Crystal  Space group  System  Theory  Result  measured
Ta2Ru  P-3m1  Hf substituting for Ta (next to 5 Ru and 3 Ta), 1 in 24  DFT (PBEsol)  average DOS within approximately ±0.4 eV of the Fermi level 0.502 states/eV per atom  -
Nb3SiN  Cmcm  (110) surface, 9.4 Å film  DFT (r2SCAN)  average DOS within approximately ±0.2 eV of the Fermi level 0.556 states/eV per atom  -
Au5Ag2  C2/c, no. 15  -  DFT (PBEsol)  average volume per atom 16.9 Å^3/atom  -
CaO  -  Cd_Ca, 1 in 16  DFT (PBEsol)  calculated largest Eg near the Fermi energy 3.732 eV; calculated HOMO-LUMO energy gap ΔEHL 3.732 eV  undoped CaO (Fm-3m): band gap 6.9 eV (direct, optical)
Ti2NbPd  P4/mmm, no. 123  (110) slab, 9.0 Å film  PET-OMat-S (machine-learned potential)  surface energy σ 1.74 J/m²  -
Be2Cl3I  Cm, no. 8  neutral I_Cl (site 2 of 3), 36-atom cell  MVS  calculated largest Eg near the Fermi energy 6.072 eV; calculated HOMO-LUMO energy gap ΔEHL 6.072 eV  -
B2 PtAl  -  -  BLYP  calculated E_gap 0.00 eV  PtAl (P213): band gap 0 eV (a metal, no gap)
CuAlF6  R-3  -  DFT (PBEsol)  E_form -2.36 eV atom⁻¹  -
Co2B  I4/mcm, no. 140  -  r²SCAN+rVV10  average DOS within approximately ±0.4 eV of the Fermi level 0.652 states/eV per atom; near-EF spin polarization -60.30 %; largest atomic spin magnetic moment 1.444 μ_B  ordered moment 0.8 μB (tetragonal CuAl2-type, for Co)
La2Co3CuAs4  P-4m2, no. 115  Al_As (site 2 of 3), 25% Al  PBEsol+DMFT  largest screened d-shell local moment in the paramagnetic phase 0.785 μ_B; maximum instantaneous local moment of a d shell 1.550 μ_B  -
LaRu2Si2N  I4/mmm  (100) surface, 10.2 Å film  r²SCAN+SOC  workfunction 4.25 eV  -
Y2IrSi  Amm2, no. 38  (010) slab, 10.3 Å film  r²SCAN+D3(BJ)-ATM+SOC  workfunction 3.69 eV  -